Mg₄TaNbN₆ (Cm), under 2.5 GPa | optB88-vdW | calculated minimum direct band gap: 1.972 eV
Zn₂As₃Br (C2/c) | GGA-PBEsol | calculated minimum direct band gap: 1.442 eV
Ca₄N₂ClI (P6̄m2) | evGW@r2SCAN | calculated minimum direct band gap: 4.203 eV
BaCdS₂ (R3̄m) | rMS-RPBEl | calculated minimum direct band gap: 3.123 eV
α-tin(II) sulfide, -1.5% (001) biaxial strain | QSGW | calculated minimum direct band gap: 1.728 eV; vs observed: unstrained SnS (orthorhombic, Pnma): smallest direct gap = 1.3 eV
K2NaIrF6 (Fm-3m) | HSE | calculated minimum direct band gap: 4.585 eV
ordered Mg₀.₇₅Zn₀.₂₅S (I4̄2m), in the Mg₃ZnSe₄ lattice | HSE | calculated minimum direct band gap: 3.474 eV
monteponite (cadmium(II) oxide), +0.8% (001) biaxial strain | r²SCAN (remark: doubtful: the gap is so narrow that the bands may be crossed or inverted) | calculated minimum direct band gap: 1.388 eV; vs observed: unstrained CdO (Fm-3m): smallest direct gap = 2.28 eV (100 K, thermoreflectance)